DFT results

r2SCAN gives LaPtSi (space group I41md) a bulk modulus of 115 GPa.
In the lab, TlBiS2 (R-3m) shows a bulk modulus of 37.6 GPa. r2SCAN+rVV10 predicts that monoclinic TlBiS2 (space group #15) has a bulk modulus of 27 GPa.